Calculations on Ge2STe (P4/mmm) with GGA-PBE yield an average volume per atom of 24 A^3/atom.
With GGA-PBEsol, we obtain for NbTaLi₂O₆ (R-3) (+0.8% biaxial strain in the (0001) plane) a hole conductivity effective mass (directional harmonic mean) of 1.716 m0, an energy relative to the unstrained structure of 0.838 meV atom⁻¹ and an average of the two in-plane principal stresses (tension taken as positive) of 1.935 GPa.
With GGA-PBE, we obtain for a freestanding sheet of GaCuAsCl (remark: doubtful) a workfunction of 4.6 eV.
With GGA-PBEsol, we obtain for IrPtCoAl3 (P4mm) (-0.8% uniaxial strain along [100]) a cell parameter along the c axis of 9.575 Å, a crystal density of 11.22 g cm⁻³, a mean nearest-neighbor separation of 2.537 Å, a distance from iridium to the closest atom in its first coordination shell of 2.581 Å, a longest Ir–X distance (X = first-shell neighbor) of 3.045 Å and an average lateral strain of 0.289 %.
With GGA-PBE, we obtain for Ir₄InLiO₈ (F-43m) an average volume per atom of 13 A^3/atom.
With PBE+D3(BJ), we obtain for B4NPAs2 (Pmm2) an average volume per atom of 15 A^3/atom.
In the lab, YNbO4 (monoclinic fergusonite, C2/c) at ambient pressure shows a band gap of 4.56 eV (powder, 300 K, diffuse reflectance). Calculations on yttrium niobate (Cmmm) (at 4.5 GPa) with r²SCAN yield a calculated E_gap of 2.8 eV.
Experiment gives unstrained GeTe (rhombohedral, R3m) a highest zone-centre phonon of 122 cm⁻¹ (A1 mode, Raman). With DFT-LDA, we obtain for α-GeTe (R3m) (-2.4% biaxial strain in the (0001) plane) (remark: without LO-TO splitting) a highest phonon wavenumber at q = 0 (without LO–TO splitting) of 149 1/cm.
With GGA-PBEsol, we obtain for Mg2ZrTiO6 (P4/mmm) a ΔE_f of -2.6 eV atom⁻¹.
Calculations on CoTi (Pm-3m) with vdW-DF-cx (remark: doubtful) yield a total magnetic moment per atom of 0.1 μB per atom.
Calculations on ZrHfC₂ (R-3m) with GGA-PBEsol yield an average volume per atom of 12 A^3/atom.
Calculations on TiNb₂ZrSi₄ (Pmm2) with PET-OMAD-S (machine-learned potential) yield a lowest optical-branch frequency at the BZ center (negative for an imaginary mode) of -45.55 1/cm.
Calculations on Pd₃TaTi₂Si₃ (Amm2) (+1.5% shear strain between [010] and [100]) with r²SCAN yield a mean nearest-neighbor separation of 2.498 Å, a distance from tantalum to the closest atom in its first coordination shell of 2.642 Å and a longest Ta–X distance (X = first-shell neighbor) of 3.342 Å.
Calculations on MoMnSi₂ (P2₁) (on the lattice of MnMoGe2) with GGA-PBE yield a mean nearest-neighbor separation of 2.473 Å and an average Si-site bond length (13 nearest neighbors) of 2.825 Å.
Calculations on Si₄Ge₃C (P-43m) (+3% uniaxial strain along [111]) with SevenNet-0 (machine-learned potential) yield an energy relative to the unstrained structure of 4.633 meV atom⁻¹ and a uniaxial stress σ (positive in tension) of 2.717 GPa.
With GGA-PBEsol, we obtain for IrCoNi2Si4 (Pm) (+1.5% biaxial strain in the (001) plane) an a-axis lattice constant of 5.275 Å, a lattice parameter b of 3.312 Å, a cell parameter along the c axis of 5.773 Å, a crystal density of 7.917 g cm⁻³, a mean nearest-neighbor separation of 2.304 Å and a distance from silicon to the closest atom in its first coordination shell of 2.270 Å.
Calculations on TaSi (Cmmm) (on the lattice of ZrSi) with LAK yield a calculated E_gap of 0.0 eV.
When LiNbO3 (R3c) is measured, the volume is 10.62 Å³/atom (293 K, diffraction). Calculations on ferroelectric lithium niobate (started as Cc) with GGA-PBE yield an average volume per atom of 11 A^3/atom.
With GGA-PBEsol, we obtain for Rb2AgMnF6 (Fm-3m) (+1.6% uniaxial strain along [111]) a total magnetic moment per atom of 0.4 μB per atom.
In experiments on unstrained Ni3Fe (Pm-3m), the volume is 11.14 Å³/atom (diffraction). Calculations on Ni3Fe (Pmmn) (+1% biaxial strain in the (001) plane) with PET-OMat-S (machine-learned potential) yield an average volume per atom of 11 A^3/atom.
Experimentally, unstrained Si3N4 (amorphous) has a band gap of 5.0 eV (298 K). With r2SCAN+rVV10, we obtain for β-silicon nitride (+2.4% biaxial strain in the (0001) plane, other dimensions held) a calculated E_gap of 4.8 eV.
Calculations on Ge₃Si (P-6m2) (+2% uniaxial strain along [0001]) with GGA-PBE yield a lowest optical-branch frequency at the BZ center (negative for an imaginary mode) of 51.44 1/cm.
Calculations on VNbSe4 (Cmmm) (-2% biaxial strain in the (001) plane) with CHGNet 0.3.0 (machine-learned potential) yield an energy relative to the unstrained structure of 5.472 meV atom⁻¹ and an average of the two in-plane principal stresses (tension taken as positive) of -1.643 GPa.
With GGA-PBE, we obtain for a sheet of SnZrTe4 (+3% biaxial strain in its plane) a mean nearest-neighbor separation of 2.945 Å, a vertical height h between the lowest and highest atoms of 3.471 Å, a distance from tellurium to the closest atom in its first coordination shell of 2.932 Å and a longest Te–X distance (X = first-shell neighbor) of 3.095 Å.